Crystal & Space group & System & Functional & Remark & Result & experiment \\
\hline
Ca$_2$AuO$_2$Br & R$\bar{3}$m, #166 & - & DFT-HSE06 & - & computed widest band gap in the vicinity of the Fermi level 4.107 eV; computed energy gap between occupied and unoccupied states 4.107 eV & - \\
Sr$_2$Zr$_3$O$_8$ & C2/m, #12 & - & GW (G0W0 from r2SCAN) & - & computed widest band gap in the vicinity of the Fermi level 5.935 eV; computed energy gap between occupied and unoccupied states 5.935 eV & - \\
alpha-PbO2-type GeO$_2$ & Pbcn, #60 & Na$_\text{Ge}$, 1 of 16 replaced & RS-DDH & doubtful & computed widest band gap in the vicinity of the Fermi level 2.190 eV & undoped GeO2 (rutile, P42/mnm): band gap 4.6 eV \\
InGaAl2Sb4 & Amm2 & - & GW (G0W0 from r2SCAN) & - & computed widest band gap in the vicinity of the Fermi level 1.131 eV; computed energy gap between occupied and unoccupied states 1.131 eV & - \\
Tl2ZrBr6 & R-3 & Pb substituting for Tl, 1 in 8 & DFT-HSE06 & - & computed widest band gap in the vicinity of the Fermi level 3.303 eV; computed energy gap between occupied and unoccupied states 0.000 eV; total magnetic moment per cell 1 μB; largest on-site spin moment 0.177 μB & - \\
Nb$_4$Co$_5$Sb$_5$ & I$\bar{4}$, #82 & neutral Sb$_\text{Co}$ (7-fold site), calculated in a cell of 28 atoms & DFT-HSE06 & doubtful: a hybrid seldom loses a moment, so this one has probably kept a false state from its start & computed widest band gap in the vicinity of the Fermi level 0.381 eV; computed energy gap between occupied and unoccupied states 0.000 eV; total magnetic moment per cell 0.000 μB; largest on-site spin moment 0.029 μB & - \\
InGa3Al2N6 & C222 & neutral H interstitial, 24-atom cell & DFT-r2SCAN & - & computed widest band gap in the vicinity of the Fermi level 2.115 eV; computed energy gap between occupied and unoccupied states 0.000 eV & - \\
Sr2PbO4-type Cd$_2$SnO$_4$ & - & Zn$_\text{Sn}$, 1 of 4 replaced & r2SCAN+D3(BJ) & - & computed widest band gap in the vicinity of the Fermi level 0.770 eV; computed energy gap between occupied and unoccupied states 0.000 eV & - \\
Sr$_2$PtH$_4$ & I4/mmm, #139 & Rh$_\text{Pt}$, 1 of 5 replaced & HSE12s & doubtful & computed widest band gap in the vicinity of the Fermi level 0.584 eV & - \\
Fr$_3$LuF$_6$ & I4/m, #87 & - & r2SCANh & - & computed widest band gap in the vicinity of the Fermi level 6.667 eV; computed energy gap between occupied and unoccupied states 6.667 eV & - \\
Li$_2$PdBr$_6$ & P$\bar{3}$1m, #162 & neutral Li$_\text{Br}$, calculated in a cell of 27 atoms & GW (G0W0 from r2SCAN) & doubtful & computed widest band gap in the vicinity of the Fermi level 1.715 eV & - \\
Cd$_7$Se$_2$Te$_5$ & R3m, #160 & Hg$_\text{Cd}$ (site 4 of 7), 1 of 21 replaced & DFT-HSE06 & - & computed widest band gap in the vicinity of the Fermi level 0.956 eV; computed energy gap between occupied and unoccupied states 0.956 eV & Cd7Se2Te5 (alloy, F-43m): band gap 1.39 eV (film, 295 K, band-edge) \\
GeSb2Te4 & R3m & - & DFT-HSE06 & - & computed widest band gap in the vicinity of the Fermi level 0.355 eV; computed energy gap between occupied and unoccupied states 0.355 eV & - \\
dreyerite (BiVO$_4$) & - & Re$_\text{V}$, 1 of 6 replaced & WC & - & computed widest band gap in the vicinity of the Fermi level 2.125 eV; computed energy gap between occupied and unoccupied states 0.033 eV & - \\
Li$_3$RhH$_4$ & Cmcm, #63 & - & DFT-HSE06 & - & computed widest band gap in the vicinity of the Fermi level 1.058 eV; computed energy gap between occupied and unoccupied states 1.058 eV & - \\
chalcopyrite ZnSnSb$_2$ & - & - & TASK & - & computed widest band gap in the vicinity of the Fermi level 0.497 eV; computed energy gap between occupied and unoccupied states 0.497 eV & band gap 0.4 eV \\
K2HTiF7 & P21/m & - & DFT-PBEsol & - & computed widest band gap in the vicinity of the Fermi level 5.031 eV; computed energy gap between occupied and unoccupied states 5.031 eV & - \\
CdAl$_2$S$_3$Se & P1, #1 & neutral Cd$_\text{Al}$ (site 1 of 2), calculated in a cell of 35 atoms & DFT-HSE06 & - & computed widest band gap in the vicinity of the Fermi level 3.022 eV; computed energy gap between occupied and unoccupied states 0.115 eV; total magnetic moment per cell 1 μB; largest on-site spin moment 0.266 μB & - \\
ordered Sn$_{0.25}$Ge$_{0.75}$O$_2$ & Cmmm, #65 & N$_\text{O}$ (site 1 of 3), 1 of 16 replaced & HSE06@PBE & - & computed widest band gap in the vicinity of the Fermi level 2.740 eV; computed energy gap between occupied and unoccupied states 2.740 eV; total magnetic moment per cell 1 μB; largest on-site spin moment 0.295 μB & - \\
Sr4IrO6 & R-3c & Br substituting for O, 1 in 24 & DFT (LDA) & - & computed widest band gap in the vicinity of the Fermi level 1.456 eV; computed energy gap between occupied and unoccupied states 0.000 eV & - \\
In2Ga3P3As2 & Cm & Cd substituting for Ga (site 2 of 3), 1 in 9 & DFT-HSE06 & - & computed widest band gap in the vicinity of the Fermi level 0.996 eV; computed energy gap between occupied and unoccupied states 0.000 eV & - \\
zinc blende GaN & - & Zr$_\text{Ga}$, 1 of 16 replaced & BEEF-vdW & - & computed widest band gap in the vicinity of the Fermi level 1.621 eV; computed energy gap between occupied and unoccupied states 0.000 eV & undoped GaN (zincblende, F-43m): band gap 3.3 eV (0 K, direct) \\
CrAuF$_6$ & R$\bar{3}$, #148 & - & r2SCAN+rVV10 & - & computed widest band gap in the vicinity of the Fermi level 2.313 eV; computed energy gap between occupied and unoccupied states 0.686 eV & - \\
CdZnGeO4 & Cm & neutral O vacancy (site 1 of 8), 28-atom cell & DFT-HSE06 & - & computed widest band gap in the vicinity of the Fermi level 1.662 eV; computed energy gap between occupied and unoccupied states 1.662 eV & - \\
Cs$_2$Y$_2$S$_3$Te & P3m1, #156 & neutral V$_\text{S}$ (site 1 of 3), calculated in a cell of 32 atoms & DFT-HSE06 & - & computed widest band gap in the vicinity of the Fermi level 1.011 eV; computed energy gap between occupied and unoccupied states 0.417 eV; total magnetic moment per cell 0.000 μB; largest on-site spin moment 0.000 μB & - \\
Mg3Cd3S5Se & Pm & - & DFT-PBEsol & - & computed widest band gap in the vicinity of the Fermi level 1.485 eV; computed energy gap between occupied and unoccupied states 1.485 eV & - \\
K$_2$TaNbO$_6$ & I4mm, #107 & Nb-site vanadium, 1 of 4 replaced & DFT-PBEsol & doubtful: the cells may differ in a second way, such as a distortion that only some of them made, so their differences needn't come from the stated change & computed widest band gap in the vicinity of the Fermi level 1.925 eV; computed energy gap between occupied and unoccupied states 1.925 eV & undoped KTa0.5Nb0.5O3 (alloy): band gap 3.6 eV \\
LiZrPdAl & F$\bar{4}$3m, #216 & Na$_\text{Li}$, 1 of 8 replaced & DD-RSH-CAM & - & computed widest band gap in the vicinity of the Fermi level 0.818 eV; computed energy gap between occupied and unoccupied states 0.818 eV & - \\
Cd$_5$Zn$_3$S$_7$Se & P3m1, #156 & - & M08-HX & - & computed widest band gap in the vicinity of the Fermi level 4.015 eV; computed energy gap between occupied and unoccupied states 4.015 eV & - \\
Ga$_6$P$_5$As & P31m, #157 & - & N12 & - & computed widest band gap in the vicinity of the Fermi level 1.453 eV; computed energy gap between occupied and unoccupied states 1.453 eV & - \\
SnSi7 & P2/m & P substituting for Si (site 5 of 7), 1 in 28 & mBEEF & - & computed widest band gap in the vicinity of the Fermi level 0.203 eV; computed energy gap between occupied and unoccupied states 0.000 eV & - \\
AsSe$_2$ & C2/m, #12 & - & r2SCAN+D3(BJ) & - & computed widest band gap in the vicinity of the Fermi level 0.748 eV; computed energy gap between occupied and unoccupied states 0.748 eV & - \\